Y$_2$Sc$_3$N$_5$ [Immm, No. 71] / MACE-MPA-0 (machine-learned potential) / ΔE$_f$: -1.8 eV/atom
Al$_2$GaN$_3$ [Immm, No. 71], +0.8% uniaxial strain along [100] / LDA / electron band mass: 0.37 m0
Zn$_2$CdO$_3$ [Cm, No. 8], +1.5% uniaxial strain along [100] / PBE+D3 / atomic volume: 14 Å3/atom
WAsBr [P$\bar{6}$m2, No. 187] / PBE+D3(BJ) / N(E) within ~0.4 eV of E$_F$: 0.517 states/eV per atom / E − E(P63mc ordering): 150.3 meV/atom
BeMgO$_2$ [P3m1, No. 156] / HSE06@PBE / calculated E$_{gap}$: 6.3 eV
PbCu$_2$GeSe$_4$ [I$\bar{4}$, No. 82] / PET-OMAD-S (machine-learned potential) / atomic volume: 25 Å3/atom
Fe$_2$Ag$_4$O$_5$ [Fddd, No. 70] / PBE+U / atomic volume: 14 Å3/atom
SnCuAg$_2$ [P2$_1$/m, No. 11] / revPBE / N(E) within ~0.2 eV of E$_F$: 0.247 states/eV per atom
antifluorite rubidium selenide [Fm$\bar{3}$m, No. 225] / LAK (remark: without LO-TO splitting) / highest optical phonon frequency at Γ: 106 cm⁻¹
CoPtFe [P3m1] / WC / N(E) within ~0.2 eV of E$_F$: 1.187 states/eV per atom / average Fermi velocity: 2.742 10⁵ m/s / spin polarisation in the vicinity of the Fermi level: -62.55 % / maximum spin magnetic moment on a single atom: 2.705 μ_B
ordered GaTe$_{0.5}$Se$_{0.5}$ [P6$_3$mc, No. 186], -1.5% biaxial strain in the (0001) plane / PET-MAD-S 1.6+D3(BJ) (machine-learned potential) / elastic strain energy: 4.059 meV/atom / average in-plane normal stress (+ tensile, − compressive): -1.619 GPa
SiC [P63/mmc] / WC / atomic volume: 9 Å3/atom [measured: SiC (R3m): volume 10.33 Å³/atom (diffraction)]
MnI2O6 [P21] / PBE+U / atomic volume: 17 Å3/atom
ZrSSe [P3m1] / rVV10 / calculated density: 4.561 g/cm3 / average nearest-neighbor distance: 2.632 angstrom / a-axis lattice constant: 3.761 angstrom / lattice parameter c: 6.010 angstrom / average distance from the Zr site to its 6 nearest neighbors: 2.657 angstrom
Co$_2$BaPAs [I4mm, No. 107] / LDA / N(E) within ~0.2 eV of E$_F$: 0.905 states/eV per atom / maximum spin magnetic moment on a single atom: 0.000 μ_B
FeCoMn$_2$Ge$_2$ [P$\bar{6}$m2, No. 187] / MACE-MPA-0 (machine-learned potential) / bulk modulus B: 133 GPa
Ti2AgCu [P4mm], +1.5% biaxial strain in the (001) plane / EAM (force field) (remark: doubtful: it relaxed to a cell whose proportions differ from the given one's by over 8%) / atomic volume: 17 Å3/atom
AlCuLa$_2$ [P4/mmm, No. 123] / rSCAN (remark: doubtful: it includes the strain energy of another functional's geometry) / ΔE$_f$: -0.3 eV/atom
ZnAu [Pm$\bar{3}$m, No. 221], on the lattice of CuZn / PBEsol / N(E) within ~0.2 eV of E$_F$: 0.206 states/eV per atom / average Fermi velocity: 15.07 10⁵ m/s / intraband plasma frequency ω$_p$ (isotropic average): 10.31 eV / directionally averaged resistivity–mean free path product: 7.233 10⁻¹⁶ Ω m²
ordered Zr$_{0.5}$Ti$_{0.5}$Mo$_2$N$_3$ [P$\bar{3}$m1, No. 164] / PET-OMAD-S (machine-learned potential) (remark: without LO-TO splitting) / highest optical phonon frequency at Γ: 956 cm⁻¹
Au2HgSnSe4 [I-42m] / MACE-MPA-0 (machine-learned potential) (remark: without LO-TO splitting) / highest optical phonon frequency at Γ: 177 cm⁻¹
ordered In$_{0.5}$Ga$_{0.25}$Al$_{0.25}$Sb [R3m, No. 160] / SevenNet-0+D3(BJ) (machine-learned potential) / softest optical mode frequency at q = 0 (negative if unstable): 28.08 cm⁻¹
TiSnBa$_2$O$_6$ [P4mm, No. 99], started as P4mm / PBEsol / atomic volume: 13 Å3/atom
rock-salt yttrium antimonide / r2SCAN (remark: without LO-TO splitting) / highest optical phonon frequency at Γ: 159 cm⁻¹
ZrSi$_2$O$_6$ [C222, No. 21], -3% uniaxial strain along [010] / LDA / calculated E$_g$ (direct): 5.103 eV
ordered Sn$_{0.2}$Ge$_{0.8}$S$_{0.2}$Se$_{0.8}$ [C2/m, No. 12] / PBEsol / shortest Sn nearest-neighbour distance: 2.878 angstrom / largest Sn–ligand distance in the first coordination shell: 2.902 angstrom
MoW$_2$Zr [P2/m, No. 10] / PET-OMat-S (machine-learned potential) / ΔE$_f$: 0.1 eV/atom
Fe$_6$NbGe$_6$ [P6/mmm, No. 191] / PBE / magnetic moment per atom: 0.0 μB per atom
AlAuSeTe [R3m, No. 160] / BLYP / calculated E$_{gap}$: 0.0 eV
SnAlCr$_4$C$_2$ [P$\bar{6}$m2, No. 187], -2.4% biaxial strain in the (0001) plane / PBEsol / magnetic moment per atom: 0.1 μB per atom
SnZnCs$_6$Se$_6$ [Cm, No. 8] / PBE0@PBE / calculated E$_g$ (direct): 3.207 eV
ordered CdS$_{0.5}$Se$_{0.5}$ [P3m1, No. 156], +0.75% uniaxial strain along [0001] / PBE / calculated E$_{gap}$: 0.6 eV